Calculated properties

Sr2FeTaO6 (P4/mmm) was studied in DFT (PBEsol), where its volume equals 12.3 Å³ per atom. When Sr2FeTaO6 (P21/c) is measured, the volume is 12.57 Å³/atom (diffraction).
Within r2SCAN meta-GGA, Sr12Ag2MgIn (Cmmm, no. 65) is found to have a volume of 44.0 Å³ per atom.
Within SevenNet-0 (machine-learned potential), Ag2CuSn (Fm-3m) is found to have a volume of 18.0 Å³ per atom.
Within SevenNet-0 (machine-learned potential), Na2ScInCl6 (R3) (R3 order with 100% unlike pairs) is found to have a volume of 28.1 Å³ per atom.
BaSiH6 (Fm-3m, no. 225) was studied in PET-MAD-S 1.6 (machine-learned potential), where its volume equals 16.6 Å³ per atom.
Within optPBE-vdW, CdGeN2 (R-3m, no. 166) is found to have a volume of 17.0 Å³ per atom.
Within HSE06 hybrid DFT, UPSe (P4/nmm, no. 129) (+2.4% uniaxial strain parallel to [001]) (remark: doubtful) is found to have a volume of 21.4 Å³ per atom. Experiment gives unstrained UPSe (P4/nmm) a volume of 21.30 Å³/atom (diffraction).
CuRuAl2 (P4/mmm, no. 123) was studied in r2SCAN meta-GGA, where its volume equals 13.1 Å³ per atom.